Calculated properties

| Crystal | Symmetry | Case | Functional | Remark | Result | measured |
|---|---|---|---|---|---|---|
| orthorhombic WRuO4 | Cmmm, no. 65 | (010) face, 3.4 Å thick layer | PBEsol | - | E_surf 0.90 J m⁻² | - |
| monoclinic TiAl | C2/m, no. 12 | - | PBEsol | - | cell volume per atom 15.9 A^3/atom | - |
| trigonal TaNbCN | P3m1, no. 156 | - | MACE-MPA-0 (machine-learned potential) | - | enthalpy of formation -0.63 eV atom⁻¹ | - |
| L12 Au3Ni | - | (111) face, 11.5 Å thick layer | PBE | doubtful: it includes the strain energy of another functional's geometry | E_surf 0.82 J m⁻² | - |
| rhombohedral Mg2CdZnS4 | R3m, no. 160 | neutral Mg antisite on the Zn site, 32-atom simulation cell, with respect to the elemental phases | LDA | doubtful: it includes the strain energy of another functional's geometry | E_f -1.47 eV | - |
| SnGeSb4Se8 | - | sheet | PBE+D3(BJ) | doubtful | ionization potential (IP) 5.42 eV | - |
| rhombohedral SrCu2Ga | R-3m, no. 166 | - | PET-MAD-S 1.6 (machine-learned potential) | - | enthalpy of formation -0.29 eV atom⁻¹ | - |
| L12 TiPt3 | - | (111) face, 9.0 Å thick layer | PBEsol | - | work function Φ 5.35 eV | work function 5.02 eV (single crystal, (111) face, ultraviolet photoelectron spectroscopy) |
| Ti2Te3S | - | sheet | HSE06 | doubtful | electron affinity (EA) 4.81 eV | - |
| ZrS2 | Pnma | - | r2SCAN+D3(BJ)-ATM | - | enthalpy of formation -1.77 eV atom⁻¹ | ZrS2 (trigonal, P-3m1): formation enthalpy -569 kJ/mol |
| tetragonal SrAg2Si2 | I4/mmm, no. 139 | (100) face, 8.6 Å thick layer | PBEsol | doubtful | DOS near E_F (about ±0.2 eV) 0.389 states/eV per atom | - |
| wurtzite ZnO | - | - | PBE | - | enthalpy of formation -1.42 eV atom⁻¹ | formation enthalpy -348.28 kJ/mol (298.15 K) |
| tetragonal Ba2SrCaTi4O12 | I4/mmm, no. 139 | - | BLYP | - | enthalpy of formation -3.21 eV atom⁻¹ | - |
| Lu2O3 | - | (0001) film, slab thickness of about 12 Å | LAK | - | calculated electronic band gap 4.52 eV | - |
| monoclinic Sn2GeSi | Cm, no. 8 | (010) face, 5.5 Å thick layer | PBEsol | - | work function Φ 4.30 eV | - |
| trigonal ZrTe2 | P-3m1, no. 164 | substitutional Ta on the Zr site, +1.5% equibiaxial strain parallel to (0001), Ta doping level 11.1% | r2SCAN | - | DOS near E_F (about ±0.4 eV) 0.302 states/eV per atom | - |
| monoclinic Nb2CN | C2/m, no. 12 | (010) face, 6.3 Å thick layer | PBE | - | DOS near E_F (about ±0.2 eV) 0.610 states/eV per atom | - |
| orthorhombic W3Mo2 | Fmmm, no. 69 | (010) face, 4.5 Å thick layer | PBEsol | - | DOS near E_F (about ±0.2 eV) 0.933 states/eV per atom | - |
| tetragonal Zr3Ga2 | P4/mbm, no. 127 | (100) face, 11.0 Å thick layer | LDA | - | DOS near E_F (about ±0.2 eV) 1.311 states/eV per atom | - |
| MgBr2 | - | sheet | PBEsol | - | calculated electronic band gap 4.82 eV | - |
| hexagonal Na3Sb | P63/mmc, no. 194 | - | LDA | - | calculated electronic band gap 0.46 eV | band gap 1.1 eV (hexagonal, Na3As type, n-type) |
| rhombohedral InAlSb2 | R3m, no. 160 | - | PBEsol | - | cell volume per atom 31.9 A^3/atom | - |
| cubic Ag4SO | P-43m, no. 215 | - | GW (G₀W₀@PBE) | - | calculated electronic band gap 1.70 eV | - |
| C54 TiGe2 | - | (100) face, 4.9 Å thick layer | LDA | - | E_surf 1.26 J m⁻² | - |
| tetragonal WMoO6 | P4/n, no. 85 | neutral Mo-site vacancy, simulation box of 32 atoms | r2SCAN | - | average displacement of first-nearest-neighbor atoms away from the defect site 0.030 Å; maximum host-atom displacement 0.176 Å | - |
| In4Ga3As7 | Cm | - | PBEsol | - | unit-cell edge length a 7.237 Å; lattice parameter b 4.178 Å; cell length c 24.04 Å | - |
| tetragonal Hf2SnSiO8 | I-4m2, no. 119 | substitutional vanadium on the Hf site (4-fold site), substitution level 1/4 | PBE | - | net spin magnetisation per cell 1 μB; largest on-site spin moment 1.183 μB | - |
| monoclinic AuCu5 | P2/m, no. 10 | (001) face, 12.8 Å thick layer | PBEsol | - | work function Φ 4.55 eV | - |
| rhombohedral InGaSeTe | R3m, no. 160 | sheet, 1-layer | r2SCAN | doubtful | electron affinity (EA) 3.99 eV | - |
| anhydrite (CaSO4) | - | (100) face, 7.0 Å thick layer | LDA | - | ionization potential (IP) 7.78 eV | - |
| Sc6In2CN | Fm-3m | Pb substituting for In, 1 in 8 | PBE | - | unit-cell edge length a 9.023 Å; average bond length at the dopant site (12 nearest neighbors) 3.211 Å; change in cell volume per atom 0.084 % | - |
| LiNbO3-type MnTiO3 | - | neutral Mn-site vacancy, 40-atom simulation cell, with respect to the elemental phases | PBE | - | E_f 1.19 eV | - |